First-principles data

cubic AlPt3 [Pm-3m, No. 221], +0.8% (110) biaxial strain by LAK => average DOS within approximately ±0.2 eV of the Fermi level 0.693 states/eV per atom, average Fermi velocity 3.869 10⁵ m/s, E_strained − E_unstrained 2.074 meV atom⁻¹, average in-plane stress (tensile positive) 2.757 GPa
monoclinic Mg4SeTe4Zn [Cm, No. 8], +2.25% (001) biaxial strain by PBEsol+D4 => hole effective mass (harmonic mean over directions) 0.391 m₀
Ba2SrFe3O9 [P-3m1], +2.25% shear strain between [11-20] and [1-100] by HSE06 => net magnetic moment μ 0.80 μB per atom
Li2CrCl4 [C2/m] by PBEsol => volume per atom 18.9 Å³/atom [experiment: Li2CrCl4 (C2/c): volume = 20.39 Å³/atom (diffraction)]
rhombohedral AlLaO6P2 [R-3m, No. 166], using the LaAlB2O6 cell parameters by HSE06 => theoretical bandgap energy 4.87 eV
triclinic CdMgO5Zn3 [P1, No. 1], uniaxial strain ∥ [010]: +1.2% by HSE06 => volume per atom 12.8 Å³/atom
orthorhombic B3W2 [Imm2, No. 44], +0.5% (100) biaxial strain by r²SCAN => average DOS within approximately ±0.2 eV of the Fermi level 0.253 states/eV per atom, E_strained − E_unstrained 1.019 meV atom⁻¹, average in-plane stress (tensile positive) 3.454 GPa
high-temperature La2O6W, -1.5% (001) biaxial strain by rev-vdW-DF2 => CBM effective mass 1.40 m₀
rhombohedral GaIn3Mg2O8 [R-3m, No. 166] by HSE06 => theoretical Eg^dir 3.617 eV
rhombohedral HgMg3S4 [R3m, No. 160] by PET-OMat-S (machine-learned potential) => formation enthalpy -1.09 eV/atom
orthorhombic Hg3MgSe4 [Pmm2, No. 25] by evGW0@r2SCAN => theoretical bandgap energy 0.37 eV
trigonal BeHg2Se2Te [P3m1, No. 156] by PBEsol => minimum optical phonon frequency ω_min at the Γ point (imaginary modes negative) 20.71 cm-1